GeSnC2 [R3m] | PBEsol | average volume per atom: 15 A^3/atom
In4Ga4SSe7 [P3m1], at p = 8 GPa | LDA | average volume per atom: 22 A^3/atom
half-Heusler yttrium palladium bismuthide | PET-OMat-S (machine-learned potential) | average volume per atom: 25 A^3/atom
TaNbW2C4 [P2/m], (100) plane strained biaxially by -0.5% | r²SCAN | average volume per atom: 11 A^3/atom
La2NiSiS6 [P4/mmm] | PBEsol | average volume per atom: 19 A^3/atom
MgCd3Zn2Te6 [P3m1], (0001) plane strained biaxially by -1% | SevenNet-l3i5+D3(BJ) (machine-learned potential) | average volume per atom: 32 A^3/atom
ZrMoCS [P-6m2] | MACE-MPA-0 (machine-learned potential) | average volume per atom: 14 A^3/atom
PdNi3 [Cmmm] | MEAM (force field) | average volume per atom: 12 A^3/atom
Cd5ZnS6 [C2/m] | MACE-MPA-0 (machine-learned potential) | average volume per atom: 21 A^3/atom
BaAl2SnO6 [R32], at p = 4 GPa | revPBE | average volume per atom: 11 A^3/atom
SnSi2Ge3 [Cc], (001) plane strained biaxially by +1.5% | PBE | average volume per atom: 25 A^3/atom
GeSi7C8 [P3m1], +1% uniaxial strain along [0001] | GFN1-xTB (tight binding) | average volume per atom: 11 A^3/atom
P2Te3 [Pnma], -2% biaxial strain in the (100) plane | PET-OMAD-S+D3(BJ) (machine-learned potential) | average volume per atom: 23 A^3/atom
rock-salt barium telluride, +2.4% uniaxial strain parallel to [001] | LDA | average volume per atom: 41 A^3/atom [experimental value: unstrained BaTe (Fm-3m): volume = 42.62 Å³/atom (diffraction)]
vacancy-ordered double perovskite cesium hexachlorostannate [Fm-3m], (001) plane strained biaxially by +1.5% | PET-MAD-S 1.6 (machine-learned potential) | average volume per atom: 32 A^3/atom [experimental value: unstrained Cs2SnCl6 (Fm-3m): volume = 30.78 Å³/atom (diffraction)]
Tl3AsSe3 (thallium arsenic selenide) [R3m] | PET-OMat-S (machine-learned potential) | average volume per atom: 31 A^3/atom [experimental value: volume = 28.50 Å³/atom (diffraction)]
Re2Se4Cl5 [P1] | rev-vdW-DF2 | average volume per atom: 27 A^3/atom
Al2PAs [R3m] | PBE+D3 | average volume per atom: 22 A^3/atom
Pt2CoNi2Al5 [C2/m], +1.6% uniaxial strain parallel to [010] | PET-OMat-S (machine-learned potential) | average volume per atom: 13 A^3/atom
galena (lead sulfide) | LDA | average volume per atom: 25 A^3/atom [experimental value: volume = 25.86 Å³/atom (120 K, diffraction)]
B3Al2P5 [C2] | PBE | average volume per atom: 15 A^3/atom
Cd2SSe [P3m1], P3m1 atomic arrangement with 12% mixed pairs | PET-MAD-S 1.6 (machine-learned potential) | average volume per atom: 27 A^3/atom
YAuO2 [P63/mmc], (0001) plane strained biaxially by -1.5% | MACE-MPA-0 (machine-learned potential) | average volume per atom: 17 A^3/atom
KScCo2O6 [P4/mmm] | MACE-MPA-0 (machine-learned potential) | average volume per atom: 11 A^3/atom